C4H3KN2O4 (C2/c): theory against experiment

Volume: lab: 11.56 Å³/atom (125 K, diffraction) | calculated: r2SCAN+rVV10 11.09 Å³/atom